{"compound": "Ge5As3", "space_group": "P4/mmm", "system": "P4/mmm order with 58% unlike pairs", "method": "PET-OMAD-S (machine-learned potential)", "remark": "without LO-TO splitting", "highest-frequency Γ mode without LO–TO splitting [cm^-1]": 173}
{"compound": "Nd2Mn3Sb3O14", "space_group": "C2/m", "method": "PBE+U", "formation energy per atom [eV atom⁻¹]": -2.45}
{"compound": "ScPb2NbO6", "space_group": "Amm2, No. 38", "system": "ε_biax = -4.5% in the (100) plane, all other strains zero", "expt.": "unstrained ScPb2NbO6 (alloy, Pm-3m): band gap 3.2 eV (optical absorption edge)", "method": "PBEsol", "calculated bandgap energy [eV]": 2.38}
{"compound": "silicon-II", "system": "uniaxial [110] strain of -1.2%", "expt.": "unstrained Si (Fd-3m): density 2.3283 g/cm³ (293 K)", "method": "PBEsol", "lattice parameter a [Å]": 4.740, "c-axis lattice parameter [Å]": 2.656, "crystal density [g/cm^3]": 3.126, "mean nearest-neighbour distance [Å]": 2.461, "shortest bond length from Si to its first coordination sphere [Å]": 2.461, "longest Si–neighbour distance in the first coordination sphere [Å]": 2.656}
{"compound": "HfZrCN", "space_group": "R3m", "system": "-2.4% biaxial strain in the (0001) plane, other dimensions held", "method": "PBE", "calculated bandgap energy [eV]": 0.00}
{"compound": "ordered In0.5Ga1.5O3", "space_group": "Cm, No. 8", "system": "at p = 3 GPa", "method": "PBEsol", "lattice parameter a [Å]": 11.23, "lattice constant b [Å]": 3.081, "c-axis lattice parameter [Å]": 6.459, "crystal density [g/cm^3]": 6.479, "mean nearest-neighbour distance [Å]": 1.915, "shortest bond length from In to its first coordination sphere [Å]": 2.051}
{"compound": "Ge2TiZrO6", "space_group": "P4/mmm, No. 123", "method": "SevenNet-l3i5 (machine-learned potential)", "volume per atom [Å³/atom]": 12.8}
{"compound": "WReS4", "space_group": "P-6m2, No. 187", "system": "at p = 6 GPa", "method": "LDA", "density of states within about 0.2 eV of the Fermi energy [states/eV per atom]": 0.553}
{"compound": "LiVI4", "system": "ultrathin sheet", "method": "AM05", "remark": "not the ground state", "largest atomic spin magnetic moment [Bohr magnetons]": 2.178}
{"compound": "rock-salt titanium nitride", "system": "+2% biaxial strain parallel to (110)", "method": "r2SCAN", "density of states within about 0.2 eV of the Fermi energy [states/eV per atom]": 0.413, "average band velocity magnitude at EF [10⁵ m/s]": 7.158}
{"compound": "Ti2NbVSe8", "space_group": "Pmmm, No. 47", "method": "PBEsol", "formation energy per atom [eV atom⁻¹]": -0.80}
{"compound": "Hf3NbFe8", "space_group": "P3m1, No. 156", "system": "spin-unpolarized", "method": "PBE", "volume per atom [Å³/atom]": 13.3}
{"compound": "Sr2ZrTiO6", "space_group": "Amm2, No. 38", "system": "at p = 2 GPa", "method": "SevenNet-l3i5+D3(BJ) (machine-learned potential)", "volume per atom [Å³/atom]": 13.3}
{"compound": "Ga2CO", "space_group": "P3m1, No. 156", "method": "r2SCAN", "lattice parameter a [Å]": 3.301, "c-axis lattice parameter [Å]": 5.223, "crystal density [g/cm^3]": 5.643, "mean nearest-neighbour distance [Å]": 1.966}
{"compound": "LaB2", "space_group": "I4/mmm", "system": "on the lattice of LaC2", "method": "PBEsol", "remark": "without LO-TO splitting", "highest-frequency Γ mode without LO–TO splitting [cm^-1]": 1115}
{"compound": "InAl2Sb2As", "space_group": "P3m1", "method": "PBEsol", "crystal density [g/cm^3]": 4.666, "mean nearest-neighbour distance [Å]": 2.593, "lattice parameter a [Å]": 4.345, "c-axis lattice parameter [Å]": 10.61, "avg. NN distance at the In site (4 neighbors) [Å]": 2.696}
{"compound": "K2SbNbO6", "space_group": "Fm-3m", "method": "MACE-MPA-0 (machine-learned potential)", "formation energy per atom [eV atom⁻¹]": -2.15}
{"compound": "stishovite (silica)", "expt.": "SiO2 (α-quartz, P3121): electronic permittivity 2.4", "method": "LDA", "ε∞ (isotropic average)": 3.500}
{"compound": "K4MnZn3F12", "space_group": "R-3m, No. 166", "method": "PBE+U", "formation energy per atom [eV atom⁻¹]": -2.86}
{"compound": "cubic perovskite lanthanum aluminate", "system": "uniaxial [111] strain of -4.5%, laterally clamped", "expt.": "unstrained LaAlO3 (R-3c): band gap 5.6 eV (single crystal, optical measurement)", "method": "GW (G0W0 from PBE)", "calculated Eg (direct) [eV]": 4.534}
{"compound": "Zr6CN3", "space_group": "R3, No. 146", "system": "-4.5% biaxial strain parallel to (0001)", "method": "PW91", "calculated bandgap energy [eV]": 0.00}
{"compound": "CrVHfN3", "space_group": "I4mm, No. 107", "method": "MACE-MPA-0 (machine-learned potential)", "remark": "without LO-TO splitting", "highest-frequency Γ mode without LO–TO splitting [cm^-1]": 530}
{"compound": "cubic perovskite barium titanate", "system": "uniaxial [001] strain of -2%", "method": "PET-MAD-S 1.6+D3(BJ) (machine-learned potential)", "E_strain [meV atom⁻¹]": 4.360, "uniaxial stress (+ tensile, − compressive) [GPa]": -5.641}
{"compound": "MgGaInO4", "space_group": "Imma, No. 74", "method": "PBEsol", "calculated bandgap energy [eV]": 2.19}